According to DFT-PBEsol, L10 FeNi(101) surface (P4/mmm) (8.2 Å thick) has a magnetic moment of 1.72 μB per atom.

At the DFT-PBEsol level, ordered PtNiSi0.5Ge1.5 (I4mm) shows a computed band gap of 0.00 eV.

According to DFT (r2SCAN), W3Ag (Fm-3m) has a density of states within about 0.4 eV of the Fermi level of 0.942 states/eV per atom.

According to PBE+D3, the (11-20) surface of Al3P2As (P3m1) (9.8 Å film) has an electron affinity of 4.51 eV.

According to DFT-PBEsol, a two-dimensional crystal of MoSe2 has an ionization energy of 5.36 eV.

According to SevenNet-l3i5 (machine-learned potential), MnS2(001) surface (Pa-3) (10.9 Å thick) has a surface energy of 0.73 J/m².

At the DFT-PBEsol level, Li2CsCl3(110) surface (Cmcm) (21.9 Å thick) shows a mean distance to the nearest neighbour of 2.512 Å, a distance between the film's outermost nuclei of 20.71 Å and a shortest distance between two atoms of 2.260 Å.

At the HSE06@PBE level, the (010) surface of InGa4P5 (Cm) (7.8 Å film) shows an electron affinity of 3.81 eV.

According to DFT-PBEsol, chalcopyrite InAgTe2(110) surface (6.8 Å thick) has a surface energy of 0.29 J/m².

At the DFT (r2SCAN) level, anti-PbCl2-type Cs2Se(001) surface (21.4 Å thick) shows a computed band gap of 2.08 eV.

According to DFT-PBE, the point defect Cl(I) in AgBa2O6I (Fm-3m) (1 of 4 replaced) (remark: doubtful: it includes the strain energy of another functional's geometry) has a substitution energy of 3.54 eV.

At the PET-OMAD-S (machine-learned potential) level, a two-dimensional crystal of InSb3Se4TeS shows an energy of mixing from InSb3Se4Te2 and InSb3Se4S2 as such sheets of 22.83 meV/atom.

According to RPBE, WNbTaC3(010) surface (Imm2) (8.9 Å thick) has a work function of 3.65 eV.

According to DFT-PBE, the point defect Ga(Si) in beta-Y2Si2O7 (C2/m) (25% Ga doping) has a net spin moment of the cell of 1 μB and a largest spin moment on one atom of 0.225 μB.

According to DFT-PBE, paraelectric TaLiO3 has a formation energy of -2.69 eV per atom. In the lab, TaLiO3 (rhombohedral, R3c) shows a formation enthalpy of -1416 kJ/mol, or -2.935 eV/atom (powder, 298 K, oxide melt solution calorimetry with thermochemical cycle).

At the PET-OMat-S (machine-learned potential) level, the point defect v(Fe)^{0} (next to 12 Fe) in Fe3Mn (P-6m2) (36-atom supercell, Mn-rich conditions) shows a formation energy of 2.03 eV.

According to HSE06@PBE, LiCaAs(10-10) surface (P-62m) (12.4 Å thick) has a computed smallest direct gap of 1.392 eV.

At the DFT-PBE level, Nb8C7N (P-3m1) shows a formation energy of -0.61 eV per atom.

At the DFT (LDA) level, a neutral Mo vacancy in TiMoN2 (P-3m1) (36-atom cell) shows a mean outward shift of the defect site's first shell of neighbours of 0.066 Å and a largest shift of a host atom of 0.226 Å.

At the optB88-vdW level, Al3GaN4 (Pm-3m) shows a computed widest gap near the Fermi level of 1.701 eV and a computed gap between filled and empty levels of 1.701 eV. In the lab, Al3GaN4 (alloy, P63mc) shows a band gap of 5.2 eV (film, doped, 295 K, photoluminescence).

According to DFT-PBEsol, Ga2ZnNi(10-10) surface (P-3m1) (10.0 Å thick) has a work function of 4.18 eV.

According to PET-MAD-S 1.6 (machine-learned potential), ordered YSc0.5Al1.5N3 (C2/m) has a shear modulus (Hill average) of 114.7 GPa, a Young's modulus (Hill average) of 286.7 GPa and a highest zone-centre vibration of the computed cell of 701.8 cm⁻¹.

According to DFT (LDA), zinc-blende CdSe(110) surface (6.5 Å thick) has an ionization energy of 5.86 eV. In the lab, CdSe (wurtzite, P63mc) shows an ionisation energy of 6.62 eV ((110) face, photothreshold).

At the DFT-PBEsol level, Ag2BaGeSe4 (I222) shows a shear modulus (Hill average) of 14.34 GPa, a Young's modulus (Hill average) of 38.32 GPa, a Poisson's ratio (Hill average) of 0.337, a longitudinal speed of sound in a polycrystal of 3.126 km/s, a transverse speed of sound in a polycrystal of 1.552 km/s and an elastic Debye temperature of 175.3 K.